{"formula": "ordered PtPdGe0.5Si1.5", "sg": "No. 6", "case": "uniaxial strain ε = +3% along [001]", "xc": "PBEsol", "average volume per atom [Å³ per atom]": 15.2}
{"formula": "ScAlO3", "sg": "R3c", "xc": "rigid-ion Morse (force field)", "remark": "without LO-TO splitting", "highest-frequency Γ mode without LO–TO splitting [cm⁻¹]": 826}
{"formula": "WZrS4", "case": "two-dimensional crystal", "xc": "PBE", "near-Fermi-level density of states (DOS, window half-width ≈ 0.2 eV) [states/eV per atom]": 0.589}
{"formula": "ordered Sn0.25Si0.75O2", "sg": "No. 65", "case": "+2.4% strain along the [100] axis, no transverse cell relaxation", "xc": "PBEsol", "lowest Γ-point phonon frequency excluding acoustic modes (imaginary reported as negative) [cm⁻¹]": 182.0, "average high-frequency dielectric constant": 3.794, "polarization-averaged long-wavelength refractive index": 1.948}
{"formula": "TiFeCoNi", "sg": "P4mm", "xc": "PBE", "D_calc [g/cm3]": 7.480, "mean nearest-neighbour (NN) spacing [angstrom]": 2.476, "unit-cell parameter a [angstrom]": 3.035, "length of lattice vector c [angstrom]": 5.335, "⟨dNN⟩ (Ni site, 14-fold coordination) [angstrom]": 2.693}
{"formula": "Ga3PAsSb", "sg": "No. 44", "case": "biaxial ε∥ = -0.5%, (001) plane", "xc": "HSE06@PBE", "calculated band gap Eg [eV]": 1.02}
{"formula": "HfTiO4", "sg": "Pc", "case": "+1.2% uniaxial strain along [010]", "lab value": "HfTiO4 (orthorhombic, Pbcn): optical gap = 3.42 eV (nanostructure, nanocrystalline sputtered film, allowed indirect transition, optical transmission)", "xc": "PBE", "calculated band gap Eg [eV]": 2.79}
{"formula": "Ba5Cr2Al3Sn", "sg": "P-6m2", "xc": "PBE", "largest single-site spin moment (m_max) [μB]": 3.770}
{"formula": "anti-PbCl2-type dicesium selenide", "xc": "PBE+D3(BJ)", "calculated lowest direct band-gap energy E_dir [eV]": 1.981}
{"formula": "ordered W0.5Mo0.5TaS4", "sg": "No. 156", "case": "biaxial ε∥ = -0.5%, (0001) plane", "xc": "PBE+D3(BJ)", "unit-cell parameter a [angstrom]": 3.211, "length of lattice vector c [angstrom]": 24.08, "D_calc [g/cm3]": 6.936, "mean nearest-neighbour (NN) spacing [angstrom]": 2.431, "minimum first-shell distance around S [angstrom]": 2.411, "longest S–neighbour distance in the first coordination sphere [angstrom]": 2.448}
{"formula": "NbMoN2", "sg": "No. 164", "xc": "PBEsol", "remark": "without LO-TO splitting", "highest-frequency Γ mode without LO–TO splitting [cm⁻¹]": 612}
{"formula": "Co3NiSi8", "sg": "No. 221", "case": "at p = 8 GPa", "xc": "GFN1-xTB (tight binding)", "average volume per atom [Å³ per atom]": 13.2}
{"formula": "LaFe3Si2", "sg": "P6/mmm", "case": "-1.2% biaxial strain in the (0001) plane", "xc": "rSCAN", "magnetic moment [μ_B/atom]": 0.00}
{"formula": "copper zinc tin sulphide", "sg": "No. 121", "case": "uniaxial strain ε = -1.6% along [001]", "xc": "r²SCAN", "avg. transverse strain εT [%]": 0.606}
{"formula": "2H-stannic sulfide", "case": "uniaxial strain ε = -3% along [11-20]", "lab value": "unstrained SnS2 (CdI2 type, berndtite, P-3m1): band gap = 2.2 eV", "xc": "PBE+rVV10L", "calculated band gap Eg [eV]": 1.22}
{"formula": "Cs2KMn2O4", "sg": "No. 63", "xc": "r²SCAN", "largest single-site spin moment (m_max) [μB]": 3.500}
{"formula": "Ti2Si3C5", "sg": "No. 156", "xc": "PBE", "electron effective mass m* [m₀]": 0.70}
{"formula": "Fe2Co2PdNi", "sg": "P4/mmm", "xc": "TPSS", "remark": "doubtful: it includes the strain energy of another functional's geometry", "ΔHf [eV per atom]": 0.03}
{"formula": "AgZn", "sg": "No. 123", "lab value": "AgZn (Pm-3m): volume = 15.72 Å³/atom (diffraction)", "xc": "LDA", "average volume per atom [Å³ per atom]": 14.6}
{"formula": "CuAu-ordered Ga0.5Al0.5N", "sg": "No. 115", "xc": "PBE", "bulk modulus [GPa]": 183}
{"formula": "ordered Na0.75Li0.25S", "sg": "No. 164", "case": "biaxial ε∥ = +1.2%, (0001) plane", "xc": "LDA", "electron effective mass m* [m₀]": 0.71}
{"formula": "R8 Si", "sg": "R-3", "case": "-1% biaxial strain in the (0001) plane", "xc": "SCC-DFTB (tight binding)", "strain energy per atom [meV per atom]": 2.401, "avg. in-plane stress (+ = tension) [GPa]": -2.128}
{"formula": "strontium titanium trioxide", "sg": "No. 127", "lab value": "SrTiO3 (Pm-3m): density = 5.1 g/cm³ (synthetic, specific gravity)", "xc": "PBEsol", "D_calc [g/cm3]": 5.141, "mean nearest-neighbour (NN) spacing [angstrom]": 2.108, "unit-cell parameter a [angstrom]": 5.514, "length of lattice vector c [angstrom]": 3.899, "⟨dNN⟩ (Ti site, 6-fold coordination) [angstrom]": 1.950}
{"formula": "LiAuSe", "sg": "No. 194", "xc": "PBE+D3(BJ)", "remark": "doubtful: it relaxed to a cell whose proportions differ from the given one's by over 8%", "ΔHf [eV per atom]": -0.43}
{"formula": "PbZnF4", "sg": "No. 36", "xc": "HSE06@PBE", "calculated lowest direct band-gap energy E_dir [eV]": 6.376}
{"formula": "smithsonite (zinc(II) carbonate)", "sg": "No. 167", "case": "-3.6% strain along the [0001] axis, no transverse cell relaxation", "lab value": "unstrained ZnCO3 (R-3c): highest zone-centre phonon = 1408 cm⁻¹ (powder, Raman)", "xc": "PET-MAD-S 1.6 (machine-learned potential)", "remark": "without LO-TO splitting", "highest-frequency Γ mode without LO–TO splitting [cm⁻¹]": 1410}
{"formula": "Mn2TeSe", "sg": "R-3m", "xc": "LDA", "largest single-site spin moment (m_max) [μB]": 4.348}
{"formula": "YIn4N5", "sg": "No. 87", "case": "in the unit cell of YSc4N5", "xc": "r²SCAN", "calculated band gap Eg [eV]": 1.43}
{"formula": "Fe3Ni2Co3Ga2", "sg": "P4mm", "xc": "RPBE", "near-Fermi-level density of states (DOS, window half-width ≈ 0.2 eV) [states/eV per atom]": 0.720, "spin polarisation in the vicinity of the Fermi level [%]": -44.55, "largest single-site spin moment (m_max) [μB]": 2.923}
{"formula": "Na2TaNbO6", "sg": "R3", "xc": "MACE-MPA-0 (machine-learned potential)", "lowest Γ-point phonon frequency excluding acoustic modes (imaginary reported as negative) [cm⁻¹]": 89.10}
{"formula": "KSbO2S", "sg": "No. 99", "xc": "PBE", "remark": "doubtful", "near-Fermi-level density of states (DOS, window half-width ≈ 0.2 eV) [states/eV per atom]": 0.299}
{"formula": "BaCaTi2O6", "sg": "P4/mmm", "case": "-0.5% uniaxial strain along [110]", "xc": "PET-OMAD-S (machine-learned potential)", "average volume per atom [Å³ per atom]": 11.9}